HfTiNiW<sub>3</sub> (R3m); MS1; average volume per atom 16.3 Å3/atom
Ta<sub>2</sub>W<sub>3</sub>Ru<sub>2</sub> (R-3m); DFT-HSE06; average volume per atom 15.7 Å3/atom
Ge<sub>2</sub>SiC (P-4m2), +0.75% uniaxial strain along [110]; PET-OMat-S (machine-learned potential); average volume per atom 16.8 Å3/atom
Mg3Sc3Pt2 (P-62m); DFT-PBEsol; average volume per atom 20.0 Å3/atom
Hf3Rh3Ni2B (P-62m); vdW-DF2; average volume per atom 15.3 Å3/atom
orthorhombic MoB, +3.6% biaxial strain in the (100) plane; DFT-HSE06; average volume per atom 10.7 Å3/atom; vs experiment: unstrained MoB (I41/amd): volume 10.23 Å³/atom (diffraction)
ordered K<sub>2</sub>S<sub>0.5</sub>Se<sub>0.5</sub> (R-3m); DFT-r2SCAN; average volume per atom 35.8 Å3/atom
ScAuGe (P63mc), -0.5% uniaxial strain along [11-20]; MS-PBEl; average volume per atom 18.7 Å3/atom; vs experiment: unstrained ScAuGe (P63mc): volume 18.34 Å³/atom (diffraction)